First-principles data

formula  symmetry  case  functional  remark  E_vac − E_VBM [eV]  observed
GaTlSeTe  P4/mbm, tetragonal  (100) surface, 12.7 Å film  DFT-PBE  -  5.44  -
GaInS2  R3m, rhombohedral  free-standing 2D crystal, 2 layers  HSE06@PBE  doubtful  6.25  -
In2AlAs3  I-4m2  (100) surface, 6.4 Å film  DFT-PBE  -  4.98  -
SnMg2  -  (111)-oriented slab, about 12 Å thick  DFT-PBE  -  3.39  -
RbF  Fm-3m, cubic  (001) surface, 5.5 Å film  DFT-PBE  -  5.57  -
Zn3Mg3SSe5  Cm, monoclinic  (010) surface, 18.5 Å film  PBEsol+D3(BJ)  -  5.98  -
AlYO3  R-3c, rhombohedral  (11-20) surface, 10.6 Å film  DFT-PBEsol  -  6.56  -
ZrO2  -  (100)-oriented slab, about 8 Å thick  MS2  -  7.44  -
YbH2  Pnma, orthorhombic  (110) surface, 7.4 Å film  DFT-r2SCAN  4f levels left out  4.87  -
SnTiO4  Pmn21, orthorhombic  (100) surface, 6.2 Å film  DFT-PBEsol  -  6.78  -
BiSnSbTe4  -  neutral point defect V_Te (next to 3 Sb and 3 Sn) in a sheet, 28-atom cell  DFT-PBE  -  4.32  -
AuBr  P42/ncm  sheet, 2 layers  r²SCAN+D3(BJ)  -  5.50  -
ZrHfS4  C2/m, monoclinic  free-standing 2D crystal, 3 layers  HSE06@PBE  -  6.87  -
MoSSe  Cm  sheet, 2 layers  DFT (LDA)  doubtful  4.82  -
hexagonal CrSi2  -  (0001) surface, 10.5 Å film  DFT-HSE06  -  4.21  -
Ga2InSb3  I-4m2, tetragonal  (100) surface, 8.9 Å film  DFT-HSE06  -  4.87  -
beta-Ge3N4  P63/m, hexagonal  (0001) surface, 6.2 Å film  DFT-HSE06  -  7.01  -
zinc-blende ScN  F-43m  (110) surface, 6.8 Å film  DFT-PBEsol  -  3.66  -
AlN  F-43m, cubic  (110) surface, 9.3 Å film  HSE06@PBE  -  6.62  AlN (P63mc): ionisation energy 9.5 eV (air-exposed epitaxial film, unchanged after sputter and anneal, synchrotron ARUPS)
Ge2SSe  P21/m, monoclinic  free-standing 2D crystal, 1 layer  DFT-PBE  -  4.61  Ge2SSe (alloy, Pnma): ionisation energy 5.6 eV (XPS)
zinc-blende GaAs  F-43m  (110) surface, 10.1 Å film  PBEsol+D3(BJ)  -  4.90  ionisation energy 5.5 eV (zinc blende, single crystal, (110) face, cleaved in UHV)
chalcopyrite InCuSe2  -  (110) surface, 4.1 Å film  WC  -  5.14  InCuSe2 (I-42d): ionisation energy 5.65 eV (single crystal, (011) face, photoelectron spectroscopy)
NbYO4  P2/c, monoclinic  (001) surface, 13.1 Å film  PBE0@PBE  -  8.81  -
GaAlPSb  P3m1  (11-20) surface, 6.1 Å film  DFT-PBEsol  -  5.06  -